Computed values

At the PBEsol level, trigonal Hg3SeTe2 in P-3m1, trigonal shows a volume of 25.7 Å³/atom.

As measured, YZn (Pm-3m) has a volume of 22.90 Å³/atom (diffraction). According to PBE, B2 YZn in Pm-3m has a volume of 22.9 Å³/atom.

At the PBE+U level, tetragonal NiIrSr2O6 in I4/m, tetragonal shows a volume of 12.6 Å³/atom.

At the PW91 level, tetragonal Zr2GeSiO8 in I-4, tetragonal (+2.4% uniaxial strain along [110]) shows a volume of 10.5 Å³/atom.

At the PBE level, orthorhombic GaCuAsCl in I2_12_12_1, orthorhombic (-2.4% biaxial strain in the (100) plane) shows a volume of 22.6 Å³/atom.

According to PBE, tetragonal BiCuO2 in P4mm, tetragonal has a volume of 15.4 Å³/atom.

Experimentally, AuSn (P63/mmc) has a volume of 22.35 Å³/atom (diffraction). At the PBEsol level, AuSn in Pm-3m shows a volume of 21.1 Å³/atom.

According to PET-OMAD-S (machine-learned potential), monoclinic Al6Cu2Ir in P2/m, monoclinic (at 16 GPa) has a volume of 14.5 Å³/atom.

At the PBEsol level, WV3O8 in C2/m shows a volume of 10.1 Å³/atom.

When unstrained BiBa2SbO6 (R-3) is measured, the volume is 15.66 Å³/atom (diffraction). According to MACE-MPA-0 (machine-learned potential), rhombohedral BiBa2SbO6 in R-3, rhombohedral (-1.6% biaxial strain in the (10-10) plane) has a volume of 16.0 Å³/atom.

At the MACE-MPA-0 (machine-learned potential) level, orthorhombic WTaCN in Pmm2, orthorhombic shows a volume of 10.6 Å³/atom.

According to PBEsol, CsCl-type AlPt has a volume of 14.3 Å³/atom.